Crystal; Space group; System; Theory; Formation energy from the elements [eV per atom]; measured
intermetallic Hf4TaOs5; P4/mmm, no. 123; -; DFT (r2SCAN); -0.7; -
A15 SnV3; -; spin-restricted; DFT (r2SCAN); -0.1; SnV3 (cubic, Pm-3n): formation enthalpy = -66.9 kJ/mol (298 K)
Sc17SnB36 (scandium tin boride); R-3m, no. 166; -; DFT (r2SCAN); -0.8; -
AuCu3-type Sn3Y; Pm-3m, no. 221; -; DFT (r2SCAN); -0.4; formation enthalpy = -209.2 kJ/mol (calorimetry)
Bi7Ge8TaTe20; Cm, no. 8; -; r2SCAN+rVV10; -0.1; -
indium orthovanadate; P-1, no. 2; -; DFT (r2SCAN); -2.2; -
Ba7Al4Sb9 (barium aluminum antimonide); Pmmn, no. 59; -; r2SCAN+rVV10; -1.0; -
intermetallic BaSrIr; P21/m, no. 11; -; r2SCAN+rVV10; -0.2; -
germanium disulphide; P42/nmc, no. 137; -; r2SCAN+rVV10; -0.4; GeS2 (P21/c): formation enthalpy = -125 kJ/mol (at 298 K, by fluorine bomb calorimetry)
cubic TaSrO3; -; -; DFT (r2SCAN); -3.1; -
In12Ga4Ir2O15 (indium gallium iridium oxide); Pnn2, no. 34; -; DFT (r2SCAN); -1.6; -
intermetallic Sr2PdGa; R3m, no. 160; -; optB86b-vdW; -0.5; -